Task: estimate the LDA result for Pb3HgSnS5 [I4mm].
Answer: calculated band gap 0.00 eV

Task: estimate the GGA-PBEsol result for tetragonal disodium disilicate [No. 123] (-1% equibiaxial strain in (100)).
Answer: calculated band gap 1.25 eV

Q: What does r²SCAN give for NbTaN2 [P-6m2] (P-6m2 order with 62% unlike pairs)?
A: The density of states within about 0.4 eV of the Fermi level is 0.079 states/eV per atom and the energy relative to the P-6m2 order with 25% unlike pairs is 0.705 meV/atom.

Q: What does LDA give for monoclinic Ti2PtNiSi4 (titanium platinum nickel silicide) [No. 6] (+0.5% equibiaxial strain in (001))?
A: The lattice constant a is 5.330 Å, the lattice constant b is 3.637 Å, the lattice constant c is 5.874 Å, the density is 6.736 g/cm³, the mean distance to the nearest neighbour is 2.378 Å and the shortest distance from Ni to its first shell of neighbours is 2.261 Å.

Task: estimate the LDA result for hexagonal iron monotelluride [No. 194] (-1% [0001] uniaxial strain) (remark: doubtful).
Answer: volume 17.6 Å³ per atom
When unstrained FeTe (P63/mmc) is measured, the volume is 17.67 Å³/atom (diffraction).

Q: What does MACE-MPA-0 (machine-learned potential) give for cubic Sc3YN (scandium yttrium nitride) [No. 221]?
A: The longitudinal speed of sound in a polycrystal is 5.298 km/s, the transverse speed of sound in a polycrystal is 3.027 km/s and the elastic Debye temperature is 370.0 K.

Q: What does PET-OMat-S (machine-learned potential) give for trigonal copper dialuminide [No. 164]?
A: The formation energy is -0.11 eV per atom.
Experimentally, CuAl2 (I4/mcm) has a formation enthalpy of -9.75 kcal/mol (298 K).

Task: estimate the GGA-PBEsol result for rhombohedral iron platinum [No. 166].
Answer: density of states within about 0.2 eV of the Fermi level 0.746 states/eV per atom, mean Fermi velocity 4.530 10⁵ m/s, spin polarisation near the Fermi level -49.82 % and largest spin moment on one atom 2.892 μB
Experiment gives FePt (CuAuI type, P4/mmm) an ordered moment of 2.8 μB (for Fe, 300 K, atomically ordered).

Q: What does PET-MAD-S 1.6 (machine-learned potential) give for TlAuAs2 [P4/mmm]?
A: The lowest optical phonon at the zone centre (negative if imaginary) is -81.67 cm⁻¹.

Task: estimate the GGA-PBE result for monoclinic Sn3ZnO4 (tin zinc oxide) [No. 8] (remark: doubtful: it includes the strain energy of another functional's geometry).
Answer: formation energy -1.10 eV per atom

Task: estimate the LAK result for rhombohedral YTiO3 (yttrium titanium oxide) [No. 167] (remark: doubtful: it includes the strain energy of another functional's geometry).
Answer: formation energy -3.49 eV per atom

Task: estimate the LDA result for tetragonal Al1 As2 Ga2 P1 [No. 119] (-3.6% equibiaxial strain in (100)).
Answer: electron effective mass 0.33 electron masses

Task: estimate the LDA result for trigonal Au2 Ge2 Te5 [No. 164] (remark: doubtful: it includes the strain energy of another functional's geometry).
Answer: formation energy -0.06 eV per atom

Task: estimate the GGA-PBE result for rhombohedral C1 Nb2 O1 [No. 166].
Answer: density of states within about 0.2 eV of the Fermi level 0.299 states/eV per atom and mean Fermi velocity 7.062 10⁵ m/s

Q: What does RPBE give for NaSH [Pbcm]?
A: The electron effective mass is 0.36 electron masses.

Q: What does rev-vdW-DF2 give for tolbachite (cupric chloride)?
A: The lowest optical phonon at the zone centre (negative if imaginary) is 91.45 cm⁻¹.

Task: estimate the SevenNet-0 (machine-learned potential) result for NaNbO3 [R3m].
Answer: formation energy -2.43 eV per atom
When NaNbO3 (Pbcm) is measured, the formation enthalpy is -1315.9 kJ/mol (298 K).

Task: estimate the PET-OMat-S (machine-learned potential) result for tetragonal Ge1 Mo2 Si7 W2 [No. 99] (+2.4% equibiaxial strain in (001)).
Answer: energy relative to the unstrained cell 20.90 meV/atom and mean in-plane stress, positive in tension 9.766 GPa

Q: What does PET-OMAD-S+D3(BJ) (machine-learned potential) give for trigonal Ga4 S1 Se1 Te2 [No. 156]?
A: The bulk modulus is 37 GPa.

Task: estimate the SevenNet-0 (machine-learned potential) result for AuMgPt4 [P-6].
Answer: volume 16.1 Å³ per atom

Task: estimate the r²SCAN result for cubic Mn2Ru2O7 (manganese ruthenium oxide) [No. 227].
Answer: magnetic moment 1.26 μB per atom

Task: estimate the PET-OMat-S (machine-learned potential) result for half-Heusler LiAuSb.
Answer: volume 22.2 Å³ per atom

Q: What does HSE06 give for a 2D sheet of S1 Se1 Ti1 (with the lattice vectors of ZrSSe) (remark: doubtful)?
A: The electron affinity is 5.03 eV.

Task: estimate the PBE+D3(BJ) result for monoclinic ZrPtS4 (zirconium platinum sulfide) [No. 10] (+3% [001] uniaxial strain).
Answer: energy relative to the unstrained cell 4.411 meV/atom and uniaxial stress, positive in tension 2.349 GPa

Q: What does r²SCAN give for tetragonal Ge1 Hf2 Se2 Si1 [No. 115] (with the lattice vectors of Hf2GeSiTe2) (remark: doubtful: it relaxed to a cell whose proportions differ from the given one's by over 8%)?
A: The density of states within about 0.2 eV of the Fermi level is 0.197 states/eV per atom.

Task: estimate the PBE+D3(BJ) result for monoclinic Cu1 O3 S1 [No. 11].
Answer: density 3.942 g/cm³, mean distance to the nearest neighbour 1.636 Å, lattice constant a 5.160 Å, lattice constant b 6.577 Å, lattice constant c 7.131 Å and β of the conventional cell 91.16 °

Q: What does r²SCAN give for trigonal Hf3ZrNb2N6 (hafnium zirconium niobium nitride) [No. 156]?
A: The lattice constant a is 3.176 Å, the lattice constant c is 15.58 Å, the density is 10.94 g/cm³, the mean distance to the nearest neighbour is 2.227 Å, the shortest distance from Hf to its first shell of neighbours is 2.197 Å and the longest distance from Hf to its first shell of neighbours is 2.278 Å.

Task: estimate the PBE+U result for Gd4CoIn [F-43m].
Answer: magnetic moment 4.92 μB per atom

Q: What does GGA-PBE give for monoclinic Pr4V7Sn2Ge4 (praseodymium vanadium tin germanide) [No. 12]?
A: The volume is 21.1 Å³ per atom.

Task: estimate the GGA-PBE result for hcp copper [No. 194].
Answer: density of states within about 0.2 eV of the Fermi level 0.329 states/eV per atom and mean Fermi velocity 9.742 10⁵ m/s

Q: What does MACE-MPA-0 (machine-learned potential) give for LiNbO3 [Cmcm]?
A: The volume is 14.6 Å³ per atom.
When LiNbO3 (R3c) is measured, the volume is 10.63 Å³/atom (293 K, diffraction).

Task: estimate the GGA-PBE result for Hf2TaNbN4 [P2/m] (at 8 GPa).
Answer: volume 11.0 Å³ per atom